Computed values

BaCuGaSn₂ [I4mm], keeping the BaPtGaSn₂ lattice; PBEsol; intrinsic resistivity at 300 K 16 μΩ-cm
CuAgGaAlO₄ [I4̄]; RPA@r2SCAN; formation energy -1.7 eV/atom
LaTi₂InC [P4/mmm]; SCAN+rVV10; spin polarization around the Fermi energy 34.40 %; maximum local spin moment 0.670 μ_B
Ag2SnPbBr6 [Cm]; LDA (remark: doubtful: it includes the strain energy of another functional's geometry); formation energy -0.8 eV/atom
TlHBr [Immm]; WC; volume per atom 33 A^3/atom
K₂PdF₃Cl [Amm2]; r2SCAN (remark: doubtful); CBM effective mass 1.69 m₀
TiNbAl₂ [Pmn2₁]; HSE12s; density of electronic states g(E) within roughly 0.4 eV on either side of the Fermi level 0.481 states/eV per atom; Hill-averaged shear modulus GH 85.50 GPa; modulus of elasticity (Hill average) 214.2 GPa; Γ-point frequency of the computational cell's topmost phonon branch 378.7 cm^-1; energy relative to the composition-weighted average of TiAl and NbAl in their Pnma forms -13.35 meV per atom; Poisson's ratio (Hill) 0.253
NaIrS₂ [R3m]; PET-OMat-S (machine-learned potential); Hill-averaged shear modulus GH 30.40 GPa; modulus of elasticity (Hill average) 80.01 GPa; C11 155.1 GPa; C12 51.82 GPa; C13 21.24 GPa; C33 155.1 GPa
Al₂B₄AsP₅ [Cm]; HSE06; average distance between As and its 3 nearest neighbours 2.090 Å; average distance between P and its 3 nearest neighbours 2.092 Å
YNbO₄ (yttrium niobate) [C2/m]; N12-SX; calculated minimum direct band gap 5.702 eV; vs expt.: YNbO4 (C2/c): optical gap = 4.3 eV (luminescence excitation spectrum)
LaOsSi₃ [I4mm]; HSEsol+SOC; calculated electronic band gap 0.0 eV
Sr4Bi2O [I4/mmm]; HSE12+SOC; volume per atom 31 A^3/atom
Tl₂NaRhF₆ [Fm3̄m]; PBEsol; Hill-averaged shear modulus GH 20.57 GPa; modulus of elasticity (Hill average) 54.34 GPa; C11 92.41 GPa; C12 29.55 GPa; C44 15.39 GPa
Pb4CdTeSe4 [I4/m]; PET-OMAD-S (machine-learned potential); volume per atom 28 A^3/atom
Cd₃Zn₄S₇ [R3m]; GW (G0W0@r2SCAN); calculated electronic band gap 2.5 eV
AlSiCN [P3m1]; HSE06; calculated electronic band gap 4.5 eV
NaHTe [C2]; r2SCAN (remark: doubtful); CBM effective mass 0.47 m₀
ZnTaVO₆ [P1]; AM05 (remark: doubtful: it includes the strain energy of another functional's geometry); formation energy -2.2 eV/atom
Mg₂CdZnO₄ [P4̄m2]; PBEsol; CBM effective mass 0.24 m₀
frankdicksonite (barium fluoride); PBEsol; volume per atom 20 A^3/atom; vs expt.: volume = 19.86 Å³/atom (diffraction)
Pb4SnS3Se2 [Imm2]; TASK (remark: doubtful); mh* (harmonic average over directions) 0.159 m₀
LiSrP [P-6m2], +2.4% biaxial strain in the (11-20) plane; LDA; calculated minimum direct band gap 0.968 eV
Sc₂AsS [R3̄m]; MACE-MPA-0 (machine-learned potential); incompressibility 85 GPa
IrAsTe [Pmn2₁], (100) plane strained biaxially by +1%; SevenNet-0 (machine-learned potential); energy relative to the unstrained structure 1.771 meV per atom; average in-plane normal stress (+ tensile, − compressive) 1.323 GPa